At the r2SCAN meta-GGA level, the (101̄0) surface of Sc₂HfZn₆ (P6/mmm) (12.9-Å-thick slab) shows a N(E) within ~0.2 eV of E_F of 0.822 states/eV per atom.
At the WC level, the (110) surface of MnRhPtAl (F4̄3m) (4.3-Å-thick slab) shows a N(E) within ~0.2 eV of E_F of 0.444 states/eV per atom, a spin polarization near the Fermi level of 16.36 % and a largest on-site spin moment of 3.777 Bohr magnetons.
According to rVV10, Ti₂STe₃ (Pm) has a N(E) within ~0.2 eV of E_F of 0.432 states/eV per atom, a Voigt–Reuss–Hill shear modulus of 17.63 GPa, a Young's modulus (Voigt–Reuss–Hill average) of 44.39 GPa and a Poisson's ratio (Voigt–Reuss–Hill average) of 0.259.
According to r2SCAN meta-GGA, the (11-20) surface of PdSnSe2 (R-3m) (3.9 Å film) has a N(E) within ~0.2 eV of E_F of 0.438 states/eV per atom.
According to r2SCAN meta-GGA, the (100) surface of Mg₂YAu (Cmcm) (10.9-Å-thick slab) has a N(E) within ~0.2 eV of E_F of 0.639 states/eV per atom.
At the MGGAC level, the (100) surface of Fe₅Rh (C2/m) (17.2-Å-thick slab) shows a N(E) within ~0.2 eV of E_F of 0.520 states/eV per atom, a spin polarization near the Fermi level of -54.88 % and a largest on-site spin moment of 3.260 Bohr magnetons.
At the r2SCAN meta-GGA level, CoAl3 (P-3m1) shows a N(E) within ~0.2 eV of E_F of 0.458 states/eV per atom, a mean magnitude of the group velocity on the Fermi surface of 5.364 10⁵ m/s, a spin polarization near the Fermi level of -22.79 % and a largest on-site spin moment of 1.048 Bohr magnetons.
According to DFT (PBEsol), the (112̄0) surface of CoPd₄Ni₃ (P3m1) (6.6-Å-thick slab) has a N(E) within ~0.2 eV of E_F of 1.548 states/eV per atom, a spin polarization near the Fermi level of -51.20 % and a largest on-site spin moment of 2.016 Bohr magnetons.
At the r2SCAN meta-GGA level, a film with its surfaces parallel to the (001) planes of VRh (thickness ≈ 13 Å, indices referred to the ordered cell, Ir substituted for the outermost Rh) shows a N(E) within ~0.2 eV of E_F of 0.942 states/eV per atom.
According to HISS, the (010) surface of Ta₂Nb₇ (C2/m) (9.3-Å-thick slab) (remark: doubtful) has a N(E) within ~0.2 eV of E_F of 1.066 states/eV per atom.
According to HSE12s, a film with its surfaces parallel to the (101̄0) planes of Mg₃Y₃Ir₂Au (≈13-Å-thick layer, indices in the ordered crystal's lattice basis) has a N(E) within ~0.2 eV of E_F of 0.546 states/eV per atom.
According to r2SCAN meta-GGA, a film with its surfaces parallel to the (001) planes of FeRh₂Al₈ (thickness ≈ 11 Å, indices referred to the ordered cell, In substituted for the outermost Al) has a N(E) within ~0.2 eV of E_F of 0.239 states/eV per atom.
According to r2SCAN meta-GGA, the (010) surface of ZrNbNiP (P2₁/m) (5.3-Å-thick slab) has a N(E) within ~0.2 eV of E_F of 0.908 states/eV per atom.
At the r2SCAN+SOC level, CuGaGe (F4̄3m) shows a N(E) within ~0.2 eV of E_F of 0.303 states/eV per atom and a mean magnitude of the group velocity on the Fermi surface of 11.23 10⁵ m/s.
According to r2SCAN meta-GGA, α-Fe has a N(E) within ~0.2 eV of E_F of 0.739 states/eV per atom, a mean magnitude of the group velocity on the Fermi surface of 4.529 10⁵ m/s, a spin polarization near the Fermi level of -66.03 %, a largest on-site spin moment of 2.806 Bohr magnetons and a local orbital moment on the most magnetic species of 0.037 Bohr magnetons. As measured, it has an ordered moment of 2.2 μB (for Fe, neutron scattering).
According to optB86b-vdW, La₃P₂S (P3̄m1) has a N(E) within ~0.2 eV of E_F of 0.321 states/eV per atom.
At the HSE06 hybrid DFT level, the (11-20) surface of V2GaC (P63/mmc) (4.4 Å film) shows a N(E) within ~0.2 eV of E_F of 0.305 states/eV per atom.
According to r2SCAN meta-GGA, a film with its surfaces parallel to the (001) planes of GdP (thickness t ≈ 8 Å) has a N(E) within ~0.2 eV of E_F of 0.055 states/eV per atom, a spin polarization near the Fermi level of 70.43 % and a largest on-site spin moment of 6.792 Bohr magnetons.
According to v2-sregTM, YCoSb2 (P4/nmm) has a N(E) within ~0.2 eV of E_F of 0.530 states/eV per atom, a spin polarization near the Fermi level of -2.53 % and a largest on-site spin moment of 0.997 Bohr magnetons.
According to MGGAC, the (001) surface of V₂Pt (Fmmm) (17.6-Å-thick slab) has a N(E) within ~0.2 eV of E_F of 1.248 states/eV per atom.
According to r2SCAN meta-GGA, the (100) surface of SrScAs (P4/nmm) (19.1 Å film) has a N(E) within ~0.2 eV of E_F of 0.756 states/eV per atom.
According to DFT-LDA, the (112̄0) surface of MgYNi₂Si₂ (P3̄m1) (6.0-Å-thick slab) has a N(E) within ~0.2 eV of E_F of 0.657 states/eV per atom.
According to vdW-DF3-opt1, ZrPd2Cu (Pmmn) has a N(E) within ~0.2 eV of E_F of 0.410 states/eV per atom.
At the r2SCAN+rVV10 level, the (110) surface of NiCuZnAl (P4mm) (6.1 Å film) (remark: doubtful) shows a N(E) within ~0.2 eV of E_F of 0.355 states/eV per atom.